BaPtBi in #194 / r2SCAN / heat of formation: -0.9 eV atom⁻¹
Ba4OI6 in P63mc / r2SCAN+rVV10 / heat of formation: -2.3 eV atom⁻¹
rhombohedral PbZrO$_{3}$ in #161 / r2SCAN, for one domain at 0 K / magnitude of the longitudinal piezoelectric coefficient d$_{33}$ along c: 25.8 pC/N
LiPF6 in R-3 / r2SCAN+rVV10 / lowest zone-centre optical mode frequency: 42 cm-1 / frequency of the highest optical mode at the Γ point (LO–TO splitting included): 956 cm-1
BaN2 in C2/m / r2SCAN+D3 / heat of formation: -0.7 eV atom⁻¹ [experiment: BaN2 (C2/c): formation enthalpy = -172 kJ/mol]
Ga2S3 in C2/c / HSE06 / calculated direct band gap: 3.25 eV [experiment: Ga2S3 (monoclinic, Cc): band gap = 3.05 eV (single crystal, 300 K, thermoreflectance)]
Na$_{3}$CrO$_{3}$F$_{3}$ in #1, treated as non-magnetic / r2SCAN+rVV10 / volume per atom: 14 Å³/atom
ThPtAl in P-62m / phonons alone in r2SCAN, at 300 K / electron mean free path λ at 300 K (r2SCAN): 11.3 nm
BaMg$_{2}$BiSb in #63 / r2SCAN / D$_{calc}$: 5.40 g/cm3 / ΔE vs. competing phases: 38 meV atom⁻¹ / atomisation energy per atom: 2.90 eV atom⁻¹
ZrCoAl5 in P4/mmm / r2SCAN / electrical resistivity at 300 K: 10 μΩ·cm
Cs$_{3}$BiS$_{4}$ in #161, temperature: 300 / Boltzmann equation in PET-MAD, on a structure that the potential relaxed and DFT didn't / Tr(κ$_{L}$)/3 at 300 K (BTE, ML interatomic potential): 0.30 W/(m K) / κ$_{ph}$ at 300 K along the most thermally conductive direction, from the BTE using a machine learning potential (MLP): 0.31 W/(m K) / phonon thermal conductivity κ$_{ph}$ in the direction where it is lowest, from the Boltzmann equation with an ML potential at 300 K: 0.27 W/(m K) / κ$_{L}$ anisotropy (max/min) at 300 K from the phonon BTE with an ML potential: 1.12 / mean lattice contribution to the thermal conductivity at 300 K with all elements monoisotopic (Boltzmann equation, machine-learnt potential): 0.30 W/(m K) / average phonon linewidth-to-frequency ratio at 300 K from the Boltzmann transport equation with a machine-learned interatomic potential: 6.9 %
CsSCN in #62 / DD-RSH-CAM with spin-orbit coupling / calculated E$_{g}$^dir − E$_{g}$ (DD-RSH-CAM): 0.00 eV
Ba$_{2}$YNbO$_{6}$ in #225 / r2SCAN / highest Γ-point phonon frequency without LO–TO splitting: 808 cm-1 [experiment: highest zone-centre phonon = 806 cm⁻¹ (powder, Raman)]
TmMgZn2 in Fm-3m / r2SCAN / D$_{calc}$: 7.15 g/cm3 / ΔE vs. competing phases: -22 meV atom⁻¹ / density of states at the Fermi level: 0.32 per eV per atom
CsF$_{3}$ in #205 / r2SCAN / heat of formation: -1.6 eV atom⁻¹
BaRh$_{2}$C in #123 / isotropic Eliashberg theory in PBEsol / isotropic Migdal–Eliashberg critical temperature: 0.5 K
LiMgIn$_{5}$ in #123 / r2SCAN / D$_{calc}$: 6.02 g/cm3 / ΔE vs. competing phases: 51 meV atom⁻¹ / atomisation energy per atom: 2.30 eV atom⁻¹ / density of states at the Fermi level: 0.36 per eV per atom
CaSb$_{2}$Br$_{2}$ in #166 / rev-vdW-DF2 / magnetic moment per atom: 0.0 μB/atom
La$_{3}$Ga in #221 / PBEsol / magnetic moment per atom: 0.0 μB/atom
SrPt$_{2}$Sb$_{2}$ in #129 / r2SCAN, for the best-conducting or the mean polarisation / E$_{pl}$ of the lowest plasmon mode (best-conducting or average polarization): 14.49 eV
SrSn2As2 in R-3m / r2SCAN / heat of formation: -0.6 eV atom⁻¹
CaAlSiH in #164 / HSE06 / calculated E$_{g}$: 0.7 eV
Li$_{3}$IrB$_{2}$C$_{2}$ in #166 / r2SCAN / calculated E$_{g}$: 0.0 eV
TlCaBr$_{3}$ in #63 / r2SCAN+rVV10 (remark: without LO-TO splitting) / highest phonon wavenumber at q = 0 (without LO–TO splitting): 220 cm-1